Computed values

formula & space group & measured & method & result \\
\hline
rock-salt LaSe & Fm-3m & electron–phonon coupling constant = 0.42 (by McMillan's formula, quoted in Table S2 with specific-heat data), superconducting temperature = 1.02 K (NaCl type) & r2SCAN & Eliashberg coupling constant λ 0.46; Σλ_ν/λ for the three lowest phonon branches (ν = 1–3) 81 %; superconducting transition temperature 0.52 K; superconducting critical temperature Tc (anisotropic calculation) 0.60 K; superconducting transition temperature from the McMillan formula 0.59 K; Tc (Allen-Dynes) 0.60 K \\
tetragonal Fe3Pt4Ag & P4/mmm & - & PBEsol & electron-phonon coupling strength in the minority spin channel 0.45; spin-resolved λtr for the minority channel 0.49 \\
cubic CrIr3 & Pm-3m & - & PBEsol & electron-phonon coupling strength in the minority spin channel 0.24; spin-resolved λtr for the minority channel 0.25 \\
LuAgSi & P-62m & - & r2SCAN & Eliashberg coupling constant λ 0.13; Σλ_ν/λ for the three lowest phonon branches (ν = 1–3) 17 %; superconducting transition temperature 0.00 K; superconducting critical temperature Tc (anisotropic calculation) 0.00 K; renormalized Sommerfeld coefficient γ0(1 + λep) 1.0 mJ/(K² mol of formula units); N(EF) for both spins 0.13 per eV per atom \\
BaPdSb2 & Cmcm & - & PBEsol + spin-orbit coupling & Eliashberg coupling constant λ 0.38; Σλ_ν/λ for the three lowest phonon branches (ν = 1–3) 28 %; superconducting transition temperature 0.00 K; superconducting critical temperature Tc (anisotropic calculation) 0.11 K; renormalized Sommerfeld coefficient γ0(1 + λep) 4.0 mJ/(K² mol of formula units); N(EF) for both spins 0.30 per eV per atom \\
rhombohedral Bi2InSe4 & R-3m & - & PBEsol + spin-orbit coupling & Eliashberg coupling constant λ 2.56; Σλ_ν/λ for the three lowest phonon branches (ν = 1–3) 23 %; superconducting transition temperature 17 K; superconducting critical temperature Tc (anisotropic calculation) 17 K; superconducting transition temperature from the McMillan formula 13 K; Tc (Allen-Dynes) 16 K \\
hexagonal ScZrSnC & P6_3mc & - & r2SCAN & Eliashberg coupling constant λ 0.19; Σλ_ν/λ for the three lowest phonon branches (ν = 1–3) 19 %; superconducting transition temperature 0.00 K; superconducting critical temperature Tc (anisotropic calculation) 0.00 K; renormalized Sommerfeld coefficient γ0(1 + λep) 2.7 mJ/(K² mol of formula units); N(EF) for both spins 0.24 per eV per atom \\
ε-Ti2N & P42/mnm & - & r2SCAN & Eliashberg coupling constant λ 0.36; Σλ_ν/λ for the three lowest phonon branches (ν = 1–3) 23 %; superconducting transition temperature 0.23 K; superconducting critical temperature Tc (anisotropic calculation) 0.37 K; superconducting transition temperature from the McMillan formula 0.27 K; Tc (Allen-Dynes) 0.27 K \\